First-principles data

half-Heusler HfNiSn (space group F-43m, No. 216) (-1.5% uniaxial strain along [111]) was studied in DFT (PBE), where its unit cell dimension a equals 6.101 Å, its calculated density equals 10.41 g/cm^3, its nearest-neighbor distance averaged over all atoms equals 2.614 Å, its minimum distance from Ni to its nearest neighbors equals 2.612 Å, its longest center-to-vertex distance in the Ni coordination polyhedron equals 2.652 Å and its average strain perpendicular to the loading direction equals 0.396 %. In experiments on unstrained HfNiSn (AgAsMg type, F-43m), the density is 10.5 g/cm³ (powder, X-ray density). In experiments on unstrained HfNiSn (F-43m), a = 6.091 Å (powder XRD).

BaSrTiZrO6 (space group F-43m) was studied in DFT (PBEsol), where its unit cell dimension a equals 8.089 Å, its calculated density equals 5.772 g/cm^3, its nearest-neighbor distance averaged over all atoms equals 2.155 Å, its minimum distance from Sr to its nearest neighbors equals 2.861 Å and its longest center-to-vertex distance in the Sr coordination polyhedron equals 2.861 Å.